DFT-HSE06 run on cubic TaRhCo4 (F-43m, #216) finished: net moment = 1.28 μB/atom
DFT-PBEsol run on triclinic BaAu2SiO3Se (P1, #1) (remark: without LO-TO splitting) finished: top optical phonon = 872 cm-1
r2SCAN-L run on CdAlAsSe (R3m) finished: volume = 25.5 Å³/atom
M06 run on LiYSe2 (P-3m1) finished: theoretical band gap = 3.19 eV
DFT-HSE06 run on tetragonal MgBe2ZnS4 (P-42m, #111) finished: volume = 17.6 Å³/atom
WC run on tetragonal ordered Hg0.5Zn0.5Te (P-4m2, #115) finished: lowest optical phonon at the zone centre (negative if imaginary) = 21.59 cm⁻¹
DFT-PBEsol run on tetragonal WCo2Ni (P4/mmm, #123), cell parameters taken from TiCo2Ni finished: density of states within about 0.2 eV of the Fermi level = 0.545 states/eV per atom, mean Fermi velocity = 2.454 10⁵ m/s, largest spin moment on one atom = 0.000 μB
PET-MAD-S 1.6 (machine-learned potential) run on monoclinic Be2Sn2P3Bi (C2, #5) finished: shear modulus (Hill average) = 41.51 GPa, Young's modulus (Hill average) = 103.0 GPa, Poisson's ratio (Hill average) = 0.241, longitudinal speed of sound in a polycrystal = 4.828 km/s, transverse speed of sound in a polycrystal = 2.822 km/s, elastic Debye temperature = 331.5 K
AM05+SOC run on rhombohedral BaRuPb2O6 (R-3, #148) finished: density of states within about 0.2 eV of the Fermi level = 0.448 states/eV per atom, largest spin moment on one atom = 0.977 μB, largest orbital moment on one atom, in size = 0.054 μB
DFT-HSE06 run on tetragonal NbV2 (I41/amd, #141) finished: theoretical band gap = 0.00 eV
DFT-PBEsol run on rhombohedral LiIrO2 (R-3m, #166) finished: theoretical band gap = 1.39 eV
DFT-r2SCAN run on cubic ScRhCd4 (F-43m, #216) finished: volume = 19.3 Å³/atom
optB88-vdW run on rhombohedral In2Ga2S3Se (R3m, #160), -1% (0001) biaxial strain finished: volume = 25.4 Å³/atom
LMBJ run on trigonal SrCa2Mg6N6 (P-31m, #162) finished: hole mass (harmonic mean over directions) = 0.754 m_e
DFT-PBEsol run on ZrNiSi2 (P4mm) finished: transverse speed of sound in a polycrystal = 3.234 km/s, elastic Debye temperature = 439.5 K
PBEsol+DMFT run on tetragonal LaMn2Ga2 (I4/mmm, #139) (remark: not the ground state) finished: largest lasting moment of a d shell in the paramagnet = 3.585 μB, largest instantaneous moment of a d shell = 3.730 μB
DFT-r2SCAN run on trigonal YTlGeCl6 (P312, #149) finished: energy of formation = -1.73 eV/atom
DFT-HSE06 run on NaLaLiInCl6 (R3) finished: mean electron mass = 1.49 m_e
DFT-r2SCAN run on tetragonal ScZrTaO6 (P42nm, #102), +2.4% (001) biaxial strain finished: volume = 12.6 Å³/atom
HISS run on rhombohedral KCO3 (R-3c, #167) finished: bulk modulus = 17 GPa
DFT-r2SCAN run on monoclinic Fe2Pt3Mn (C2/m, #12) (remark: not the ground state) finished: density of states within about 0.2 eV of the Fermi level = 0.603 states/eV per atom, spin polarisation near the Fermi level = -50.59 %, largest spin moment on one atom = 4.034 μB
DFT-HSE06 run on orthorhombic BaZnO2 (Cmcm, #63), external pressure of 15 GPa finished: theoretical band gap = 4.28 eV
DFT-r2SCAN run on trigonal Sc2MnCo2Sn (P-3m1, #164) (remark: without LO-TO splitting) finished: top optical phonon = 267 cm-1
DFT-HSE06 run on monoclinic Cs2TeBr3Cl3 (Cm, #8) finished: volume = 37.1 Å³/atom
OFR2 run on Ag3SnF7 (Cm) finished: theoretical smallest direct gap = 0.808 eV
DFT-r2SCAN run on α-quartz GeO2, -3% (0001) biaxial strain finished: lowest optical phonon at the zone centre (negative if imaginary) = 133.8 cm⁻¹, mean electronic relative permittivity = 3.035, long-wavelength refractive index (mean over directions) = 1.742, birefringence (extraordinary less ordinary index) = 0.045; vs expt.: unstrained GeO2 (P42/mnm): electronic permittivity 4.1 (in the basal plane); unstrained GeO2 (hexagonal, P3121): size of the birefringence 0.04; unstrained GeO2 (quartz, P3121): refractive index 1.735
DFT-PBEsol run on hexagonal In2GaAlO6 (P-6m2, #187), +1.6% (0001) biaxial strain finished: energy relative to the unstrained cell = 5.252 meV/atom, mean in-plane stress, positive in tension = 4.640 GPa
MACE-MPA-0 (machine-learned potential) run on Ta2Pb (I4/mmm), -3.6% biaxial strain in the (110) plane, other dimensions held finished: lowest optical phonon at the zone centre (negative if imaginary) = 134.6 cm⁻¹
DFT-PBEsol run on monoclinic Ti2Zr2N3 (C2/m, #12) finished: phonon-limited resistivity at 300 K = 21.9 μΩ cm
DFT-r2SCAN run on tetragonal KMnS2 (I-4m2, #119) (remark: not the ground state) finished: lowest optical phonon at the zone centre (negative if imaginary) = 105.4 cm⁻¹
revTPSS run on orthorhombic InAlPBi (Pmc21, #26) (remark: doubtful: it includes the strain energy of another functional's geometry) finished: energy of formation = -0.02 eV/atom
DFT-PBEsol run on cubic MgCu4Al (F-43m, #216) finished: energy of formation = -0.14 eV/atom